{"formula": "orthorhombic Cu₅Pt", "sg": "Cmmm", "case": "-2% [001] uniaxial strain", "xc": "MEAM (force field)", "V/N [Å^3/atom]": 12}
{"formula": "tetradymite-type Sb₂SeTe₂", "measured": "volume = 30.32 Å³/atom (302 K, diffraction)", "xc": "PBE+D3(BJ)", "V/N [Å^3/atom]": 30}
{"formula": "tetragonal ordered Sn₀.₅Ge₀.₅C₇", "sg": "P4̄m2", "case": "at 16 GPa", "xc": "GGA-PBE", "volume strain ε_V [%]": -4.885}
{"formula": "Sc5AlN6", "sg": "C2/m", "xc": "PET-MAD-S 1.6+D3(BJ) (machine-learned potential)", "bulk modulus K [GPa]": 212}
{"formula": "rhombohedral AsS₃Tl₃", "sg": "R3m", "case": "applied [0001]–[112̄0] shear of +2.25%", "xc": "GLLB-SC", "effective mass of electrons [m0]": 0.38}
{"formula": "HfZrGe2O8", "sg": "Pm", "xc": "SevenNet-l3i5 (machine-learned potential)", "lowest Γ-point phonon frequency excluding acoustic modes (imaginary reported as negative) [cm^-1]": 68.47}
{"formula": "cubic Ag₂GaLi", "sg": "Fm3̄m", "xc": "GGA-PBE", "remark": "without LO-TO splitting", "ω_max(Γ) [cm^-1]": 319}
{"formula": "monoclinic ordered Cd₀.₂₅Hg₀.₇₅Se₀.₅Te₀.₅", "sg": "Pm", "case": "-2.4% equibiaxial strain in (001)", "xc": "GGA-PBEsol", "longest Te bond length in the first coordination shell [Å]": 2.822, "strain along the (001) plane normal [%]": 2.129}
{"formula": "Li3NbS4", "sg": "P-43m", "measured": "Li3NbS4 (rock salt): density = 2.92 g/cm³ (powder, mechanochemically prepared, may contain amorphous phase, gas pycnometry)", "xc": "GGA-PBEsol", "a-axis length [Å]": 6.011, "volumetric mass density [g/cm^3]": 1.850, "mean nearest-neighbour distance [Å]": 2.357, "min. S–1NN distance [Å]": 2.265, "longest S bond length in the first coordination shell [Å]": 2.511}
{"formula": "monoclinic ordered Ga₀.₅Al₀.₅N", "sg": "C2/m", "xc": "DFT-LDA", "remark": "doubtful: it includes the strain energy of another functional's geometry", "E_form [eV atom⁻¹]": -1.0}
{"formula": "tetragonal ordered PbS₀.₅Se₀.₅", "sg": "P4/nmm", "xc": "DFT-LDA", "V/N [Å^3/atom]": 26}
{"formula": "B2 AlCo", "sg": "Pm3̄m", "case": "at 5 GPa", "xc": "SevenNet-0 (machine-learned potential)", "remark": "without LO-TO splitting", "ω_max(Γ) [cm^-1]": 271}
{"formula": "tetragonal CrMoO₆", "sg": "P4mm", "xc": "SevenNet-l3i5 (machine-learned potential)", "remark": "doubtful: it relaxed to a cell whose proportions differ from the given one's by over 8%; without LO-TO splitting", "ω_max(Γ) [cm^-1]": 1080}
{"formula": "monoclinic ordered Ge₀.₇₅Si₀.₂₅O₂", "sg": "C2/m", "xc": "GGA-PBE", "lowest Γ-point phonon frequency excluding acoustic modes (imaginary reported as negative) [cm^-1]": 171.1, "average ε_∞": 4.217, "direction-averaged n(0)": 2.054}
{"formula": "monoclinic Cd₃Hg₃SeTe₅", "sg": "Cm", "xc": "GGA-PBEsol", "V/N [Å^3/atom]": 33}
{"formula": "WC-type NbN", "sg": "P-6m2", "measured": "NbN (hexagonal epsilon, P63/mmc): Young's modulus = 510 GPa (ceramic, 300 K, ultrasonic measurements); NbN (hexagonal epsilon-NbN, P63/mmc): Poisson's ratio = 0.272 (ceramic, 300 K, ultrasonic interferometry), longitudinal speed of sound = 8.77 km/s (ceramic, 300 K, ultrasonic interferometry); NbN (phase not stated): shear modulus = 156 GPa (isotropic average)", "xc": "rev-vdW-DF2", "mean density of states in a window of roughly ±0.2 eV centred on E_F [states/eV per atom]": 0.120, "Hill-averaged shear modulus G_H [GPa]": 214.8, "VRH Young's modulus [GPa]": 526.5, "E − E(I41md) [meV/atom]": -31.21, "Voigt-Reuss-Hill Poisson ratio ν_VRH": 0.226, "speed of sound (longitudinal, polycrystalline) [km s⁻¹]": 8.664}